Within SevenNet-l3i5 (machine-learned potential), ZnMnTe2 (Pmmm) (+0.75% biaxial strain in the (010) plane) is found to have an energy relative to the unstrained structure of 0.714 meV atom⁻¹ and an average in-plane stress (tensile positive) of 0.637 GPa.

Within PBE0@PBE, HfZrSrBaO6 (#216) is found to have a calculated minimum direct energy gap of 5.976 eV.

AlB3N2As2 (#25) was studied in rev-vdW-DF2, where its lattice parameter a equals 3.162 Å, its b-axis length equals 6.275 Å, its c lattice constant equals 5.499 Å, its ρ_calc equals 3.611 g cm⁻³ and its mean nearest-neighbour distance equals 1.633 Å.

Within r2SCAN, rhombohedral bismuth (#166) (-1.5% biaxial strain in the (0001) plane) is found to have an average volume per atom of 36.5 Å3/atom. In experiments on unstrained Bi (R-3m), the volume is 35.07 Å³/atom (78 K, diffraction).

NbTa2C3 (#15) was studied in PBEsol (remark: doubtful: it includes the strain energy of another functional's geometry), where its formation energy equals -0.63 eV per atom.

Within LDA, indium monosulfide (InS) (#160) is found to have a calculated minimum direct energy gap of 0.493 eV. Experiment gives InS (β, orthorhombic) a smallest direct gap of 2.58 eV.

CSi3 (#160) was studied in r2SCAN, where its ρ_calc equals 2.726 g cm⁻³, its mean nearest-neighbour distance equals 2.023 Å, its lattice parameter a equals 3.395 Å, its c lattice constant equals 17.62 Å and its average distance from the C site to its 4 nearest neighbors equals 2.006 Å.

rutile nickel fluoride (+2% biaxial strain in the (001) plane) was studied in LDA (remark: doubtful; without LO-TO splitting), where its highest optical phonon frequency at Γ equals 430 cm^-1.

potassium carbonate (K2CO3) (#194) was studied in PBE, where its calculated bandgap equals 3.30 eV.

δ-tungsten mononitride was studied in AM05, where its average volume per atom equals 10.1 Å3/atom. In experiments on WN (P-6m2), the volume is 10.23 Å³/atom (diffraction).

A two-dimensional crystal of Pb2SSe was studied in PBE (remark: doubtful), where its conduction band minimum below the vacuum level equals 3.17 eV.

Nb3W2Mo (P3m1) (+0.8% uniaxial strain along [11-20]) was studied in PET-OMat-S (machine-learned potential), where its average volume per atom equals 17.1 Å3/atom.

Ni2PdPt3Co2 (#25) (-2% biaxial strain in the (100) plane) was studied in PBE, where its net magnetization equals 0.83 Bohr magnetons per atom.

Within MACE-MPA-0 (machine-learned potential), TiMoN2 (R-3m) is found to have an arithmetic mean of the Voigt and Reuss shear moduli of 114.0 GPa, an E_VRH of 301.0 GPa, an elastic constant C11 of 445.1 GPa, an elastic constant C12 of 195.3 GPa, an elastic constant C13 of 206.8 GPa and an elastic constant C33 of 398.3 GPa.

Within AM05, silicon carbide (SiC) (#166) (+1.6% uniaxial strain along [11-20], other dimensions held) is found to have an energy relative to the unstrained structure of 3.985 meV atom⁻¹ and a uniaxial stress (+ tensile, − compressive) of 7.087 GPa.

A two-dimensional crystal of GeSb2S4 was studied in PBE (remark: doubtful), where its conduction band minimum below the vacuum level equals 5.01 eV.